Calculated properties

formula & symmetry & case & functional & volume [Å³ per atom] & experiment \\
\hline
Ga3AlO6 & Cm & -0.75% biaxial strain in the (010) plane & PBEsol & 10.2 & - \\
InAl2N3 & Cc, No. 9 & ε_biax = +0.75% in the (010) plane & PET-MAD-S 1.6 (machine-learned potential) & 12.0 & - \\
hcp Co & P63/mmc & - & PBE & 10.8 & volume 11.07 Å³/atom (diffraction) \\
VFe2Hf & Fm-3m, No. 225 & - & PBEsol & 13.1 & - \\
tetragonal ZrO2 & - & ε_biax = -2.4% in the (001) plane & LAK & 11.3 & unstrained ZrO2 (P42/nmc): volume 11.13 Å³/atom (diffraction) \\
In2PSb & R3m, No. 160 & - & PET-OMAD-S (machine-learned potential) & 29.8 & - \\
YInGa2O6 & Cm, No. 8 & uniaxial strain ε = +2.4% along [100] & PBE & 12.9 & - \\
Sn5GeSi4 & Imm2 & -1% biaxial strain in the (001) plane & PET-OMat-S (machine-learned potential) & 27.9 & - \\